Calculated properties

Formula & Space group & System & Theory & Result & observed \\
\hline
MgAl2Te4 & I-4 & - & N12 & frequency of the lowest Γ-point optical mode (negative values denote imaginary frequencies) 56.38 cm^-1; average high-frequency dielectric constant 6.980; long-wavelength index of refraction (isotropic average) 2.642; birefringence (n$_e$ − n$_o$) 0.050 & - \\
orthorhombic AsMg$_2$Ni$_4$P$_3$ & Amm2 & +5.4% [100]/[001] shear strain & MACE-MPA-0 (machine-learned potential) & frequency of the lowest Γ-point optical mode (negative values denote imaginary frequencies) 38.67 cm^-1 & - \\
tetragonal Al$_3$Fe$_2$Mn & P4/mmm & - & SOGGA & frequency of the lowest Γ-point optical mode (negative values denote imaginary frequencies) 177.6 cm^-1 & - \\
PbGeTe4 & I422 & +1% biaxial strain in the (001) plane, other dimensions held & r2SCAN meta-GGA & frequency of the lowest Γ-point optical mode (negative values denote imaginary frequencies) -115.8 cm^-1 & - \\
LaBrI2 & Cmcm & +3% biaxial strain in the (010) plane, other dimensions held & HSE06+D3 & frequency of the lowest Γ-point optical mode (negative values denote imaginary frequencies) 41.81 cm^-1 & - \\
TiNbMn4 & F-43m & - & GGA-PBEsol & frequency of the lowest Γ-point optical mode (negative values denote imaginary frequencies) 157.9 cm^-1 & - \\
NbIrLi & P-62m & - & GGA-PBEsol & frequency of the lowest Γ-point optical mode (negative values denote imaginary frequencies) -47.07 cm^-1 & - \\
rhombohedral Al$_2$N$_5$Sc$_2$Y & R3m & - & r2SCAN meta-GGA & frequency of the lowest Γ-point optical mode (negative values denote imaginary frequencies) 113.2 cm^-1; average high-frequency dielectric constant 8.122; long-wavelength index of refraction (isotropic average) 2.850 & - \\
tetragonal Cl$_2$MnO$_2$Pb$_2$ & I4/mmm & - & r2SCAN+rVV10 & frequency of the lowest Γ-point optical mode (negative values denote imaginary frequencies) 40.98 cm^-1 & - \\
smithsonite (CO$_3$Zn) & R-3c & biaxial ε$_∥$ = -1%, (11-20) plane & r2SCAN meta-GGA & frequency of the lowest Γ-point optical mode (negative values denote imaginary frequencies) 152.1 cm^-1; mean phonon thermal conductivity κ$_{ph}$ at a temperature of 300 K 5.895 W m-1 K-1; basal-plane (⊥ c) lattice thermal conductivity at room temperature 5.800 W m-1 K-1; κ$_L$ along the c axis at room temperature 6.085 W m-1 K-1; isotopically pure lattice thermal conductivity κ$_{pure}$ at room temperature, averaged over x, y and z 5.990 W m-1 K-1 & CO3Zn (R-3c): thermal conductivity = 3.31 W/(m K) (polycrystal, 99% dense, 308 K, measured on a machined disk), thermal conductivity = 3.47 W/(m K) (polycrystal, 308 K, Birch-type apparatus on machined disks) \\
orthorhombic AgTi & Pmma & - & r2SCAN meta-GGA & frequency of the lowest Γ-point optical mode (negative values denote imaginary frequencies) 88.65 cm^-1 & - \\
orthorhombic GeMg$_2$O$_4$ & Imma & - & r2SCAN meta-GGA & frequency of the lowest Γ-point optical mode (negative values denote imaginary frequencies) 155.1 cm^-1; mean phonon thermal conductivity κ$_{ph}$ at a temperature of 300 K 20.16 W m-1 K-1; isotopically pure lattice thermal conductivity κ$_{pure}$ at room temperature, averaged over x, y and z 20.62 W m-1 K-1 & - \\
hexagonal FeGe & P6/mmm & uniaxial strain ε = -2.4% along [1-100] & HSE06 hybrid DFT & frequency of the lowest Γ-point optical mode (negative values denote imaginary frequencies) 95.61 cm^-1 & - \\
orthorhombic Pt$_2$SSe & Fmmm & -2.25% uniaxial deformation along [100], cell otherwise fixed & r2SCAN meta-GGA & frequency of the lowest Γ-point optical mode (negative values denote imaginary frequencies) 74.64 cm^-1 & - \\
tetragonal AlGa$_2$P$_3$ & I-4m2 & biaxial ε$_∥$ = -0.75%, (001) plane & r2SCAN meta-GGA & frequency of the lowest Γ-point optical mode (negative values denote imaginary frequencies) 103.4 cm^-1; mean phonon thermal conductivity κ$_{ph}$ at a temperature of 300 K 52.02 W m-1 K-1; basal-plane (⊥ c) lattice thermal conductivity at room temperature 54.87 W m-1 K-1; isotopically pure lattice thermal conductivity κ$_{pure}$ at room temperature, averaged over x, y and z 53.76 W m-1 K-1 & - \\
orthorhombic RuSi$_2$Ti$_2$ & Immm & (001) biaxial strain, ε$_∥$ = +1.6%, ε$_⊥$ = 0 & PET-OMat-S (machine-learned potential) & frequency of the lowest Γ-point optical mode (negative values denote imaginary frequencies) 131.5 cm^-1 & - \\
orthorhombic CuMg$_3$Zn$_2$ & Amm2 & - & PET-OMat-S (machine-learned potential) & frequency of the lowest Γ-point optical mode (negative values denote imaginary frequencies) 66.34 cm^-1 & - \\
BaSr3S4 & P4/mmm & - & GGA-PBEsol & frequency of the lowest Γ-point optical mode (negative values denote imaginary frequencies) 52.52 cm^-1; average high-frequency dielectric constant 4.906; average linear thermal expansion coefficient at room temperature 13.39 10⁻⁶/K; CTE perpendicular to c at room temperature 13.64 10⁻⁶/K; α$_c$ at room temperature 12.91 10⁻⁶/K; mean Gruneisen parameter ⟨γ⟩ (300 K) 1.458 & - \\
cubic AgAlHfPd & F-43m & under an applied pressure of 10 GPa & GGA-PBEsol & frequency of the lowest Γ-point optical mode (negative values denote imaginary frequencies) 117.8 cm^-1 & - \\
monoclinic SSeTeZn$_3$ & Cm & +3.38% [001]/[010] shear strain & r2SCAN+D3(BJ)-ATM & frequency of the lowest Γ-point optical mode (negative values denote imaginary frequencies) 62.59 cm^-1; average high-frequency dielectric constant 6.639; long-wavelength index of refraction (isotropic average) 2.577 & - \\
tetragonal CsRbTe & P4/nmm & - & GGA-PBEsol & frequency of the lowest Γ-point optical mode (negative values denote imaginary frequencies) 23.80 cm^-1; average high-frequency dielectric constant 4.216; long-wavelength index of refraction (isotropic average) 2.053 & - \\
tetragonal MnPt$_8$ & I4/mmm & - & r2SCAN meta-GGA & frequency of the lowest Γ-point optical mode (negative values denote imaginary frequencies) 93.24 cm^-1 & - \\
tetragonal N$_3$Sc$_2$Ti & I4/mmm & - & SevenNet-l3i5 (machine-learned potential) & frequency of the lowest Γ-point optical mode (negative values denote imaginary frequencies) 195.2 cm^-1 & - \\
rhombohedral BaPtSn$_2$ & R-3m & - & MACE-MPA-0 (machine-learned potential) & frequency of the lowest Γ-point optical mode (negative values denote imaginary frequencies) 51.75 cm^-1 & - \\